First-principles data

Calculations on Co3Si (No. 194) (+2.4% uniaxial strain along [0001]) with DFT-HSE06 (remark: without LO-TO splitting) yield a top optical phonon of 368 cm-1.

With DFT (LDA), we obtain for Al6CuRu (No. 225) a shear modulus (Hill average) of 28.48 GPa, a Young's modulus (Hill average) of 79.84 GPa, an elastic constant C11 of 218.3 GPa, an elastic constant C12 of 94.02 GPa, an elastic constant C44 of 15.86 GPa and a Poisson's ratio (Hill average) of 0.402.

Calculations on In3Ni2 (No. 164) with DFT-PBEsol yield an energy of formation of -0.20 eV/atom. As measured, it has a formation enthalpy of -103.6 kJ/mol (298.15 K, experimental value quoted from Schmid).

With vdW-DF2, we obtain for Ga2TeSe (No. 187) (+2.4% uniaxial strain along [11-20]) (remark: without LO-TO splitting) a top optical phonon of 253 cm-1.

With PET-OMAD-S (machine-learned potential), we obtain for In2LiAsTe2 (No. 119) a shear modulus (Hill average) of 15.43 GPa, a Young's modulus (Hill average) of 40.17 GPa, an elastic constant C11 of 64.12 GPa, an elastic constant C12 of 15.13 GPa, an elastic constant C13 of 25.72 GPa and an elastic constant C33 of 44.29 GPa.

With r2SCAN+rVV10, we obtain for GaFe5 (No. 65) (-0.8% biaxial strain in the (001) plane) a density of states within about 0.2 eV of the Fermi level of 0.526 states/eV per atom, a spin polarisation near the Fermi level of -33.56 % and a largest spin moment on one atom of 2.810 μB.

Calculations on Rh4NiIrAl6 (I4/mmm) with DFT-HSE06 yield a bulk modulus of 215 GPa.

With DFT-PBEsol, we obtain for Ga3VO7 (R3m) (+2% biaxial strain in the (11-20) plane, other dimensions held) a lowest optical phonon at the zone centre (negative if imaginary) of 59.53 cm⁻¹, a mean electronic relative permittivity of 4.245 and a long-wavelength refractive index (mean over directions) of 2.060.

Calculations on RbAsS2 (No. 9) with HSE06+BSE yield a binding energy of the lowest direct exciton of 0.994 eV and an energy of the lowest bright exciton of 1.873 eV.

Calculations on Sn2SrBaN4 (No. 82) with PET-OMAD-S (machine-learned potential) yield an elastic Debye temperature of 287.6 K.

Calculations on GdTeSe2O (P4/nmm) with DFT-r2SCAN yield an energy of formation of -1.65 eV/atom.

Calculations on SnRh (No. 194) with DFT-HSE06 yield a calculated band gap of 0.00 eV.